Task: estimate the HSE06@PBE result for lanthanum lutetium oxide (LaLuO<sub>3</sub>) (P2<sub>1</sub>/m).
Answer: calculated smallest direct gap 6.068 eV
When LaLuO3 (perovskite, Pnma) is measured, the optical gap is 5.6 eV.

Q: What does PET-OMat-S (machine-learned potential) give for cubic strontium difluoride (Fm-3m) (-2% biaxial strain in the (110) plane)?
A: The lowest optical phonon at the zone centre (negative if imaginary) is 198.8 cm⁻¹.

Task: estimate the PW91 result for WO3 (P4/nmm).
Answer: volume 14 Å³ per atom
Experimentally, it has a volume of 13.83 Å³/atom (diffraction).

Task: estimate the PBEsol result for Ti<sub>2</sub>CN (Cmmm) (+4.5% shear strain between [100] and [010]).
Answer: density of states within about 0.4 eV of the Fermi level 0.310 states/eV per atom

Q: What does TPSS give for CdTi4P4S (I4/mmm) (at 4 GPa)?
A: The calculated band gap is 0.0 eV.

Q: What does PBE give for CoNi<sub>3</sub>AgCd<sub>3</sub> (P4mm)?
A: The volume is 15 Å³ per atom.

Q: What does PBEsol give for LiMnRhO<sub>4</sub> (Imma) (+2% uniaxial strain along [100])?
A: The lattice constant a is 5.831 Å, the lattice constant b is 6.058 Å, the lattice constant c is 8.108 Å, the density is 5.306 g/cm³, the mean distance to the nearest neighbour is 1.932 Å and the shortest distance from Mn to its first shell of neighbours is 1.894 Å.

Q: What does PBE+U give for Gd<sub>2</sub>Mn<sub>3</sub>Ru (Ama2)?
A: The energy of formation is 0.0 eV per atom.

Task: estimate the PBE result for Ga<sub>3</sub>P<sub>2</sub>Sb (Imm2).
Answer: lattice constant a 4.057 Å, lattice constant b 12.16 Å, lattice constant c 5.733 Å, density 4.614 g/cm³ and mean distance to the nearest neighbour 2.429 Å

Task: estimate the LDA result for ordered Cd<sub>0.75</sub>Zn<sub>0.25</sub>Se (Pm).
Answer: hole mass (harmonic mean over directions) 0.135 m_e

Q: What does r2SCAN give for TaVCN (P-6)?
A: The volume is 11 Å³ per atom.

Q: What does vdW-DF2 give for ordered Ge<sub>0.375</sub>Sn<sub>0.375</sub>Si<sub>0.25</sub> (Cm) (at 3 GPa)?
A: The volume is 30 Å³ per atom.

Task: estimate the MACE-MPA-0 (machine-learned potential) result for Ti<sub>2</sub>Nb<sub>5</sub> (C2/m).
Answer: bulk modulus 137 GPa

Q: What does PBE give for La2ScGaO6 (P4/mmm)?
A: The mean electron mass is 0.63 electron masses.

Task: estimate the PBEsol result for BaPb<sub>2</sub>Sn<sub>3</sub>O<sub>9</sub> (P4/mmm).
Answer: energy of formation -1.8 eV per atom

Task: estimate the PBE result for ordered InP<sub>0.5</sub>Sb<sub>0.5</sub> (R3m) (at 1 GPa).
Answer: volume 31 Å³ per atom